DFT results

formula, symmetry, case, observed, theory, remark, theoretical band gap [eV]
MgSiO3, "P-1, triclinic", -, "MgSiO3 (enstatite, Pbca): band gap = 8.8 eV (300 K, normal-incidence specular reflectance)", DFT-r2SCAN, -, 5.53
ZrO2, I4/m, -, ZrO2 (phase not stated): band gap = 5.8 eV, DFT-HSE06, -, 5.85
La2O3, Pbcn, -, "La2O3 (P-3m1): band gap = 5.4 eV (single crystal, optical absorption edge)", DFT-HSE06, -, 5.39
Zr9C, "C2/m, monoclinic", -, -, DFT-r2SCAN, -, 0.00
Ga5ScAs, "Pc, monoclinic", -, -, DFT-r2SCAN, -, 0.00
SnCoY2O6, "P21/c, monoclinic", -, -, r²SCAN+U+rVV10, -, 2.61
Pd6CoSr2, "Fm-3m, cubic", -, -, DFT-r2SCAN, -, 0.00
CsRb4GeO3N2H3, "P-1, triclinic", -, -, B3LYP, -, 3.21
Mg4Si2O7(OH)2, Imm2, -, -, DFT-HSE06, -, 5.89
TaSb7Se13, R3m, no spin, -, r²SCAN+rVV10, -, 0.85
Ga2GeTe4, "P212121, orthorhombic", -, -, r²SCAN+rVV10, -, 0.26
LiMnSb, P4/nmm, -, -, DFT-HSE06, -, 1.01
Y2C3Sb, P1, no spin, -, r²SCAN+rVV10, -, 0.00
ordered NiGe0.75Si0.25, "P21/m, monoclinic", -, -, DFT-r2SCAN, -, 0.00
GeSeS, "I212121, orthorhombic", -, -, r²SCAN+rVV10, -, 2.08
U3N5, P21/c, -, -, DFT-r2SCAN, without spin-orbit coupling, 0.08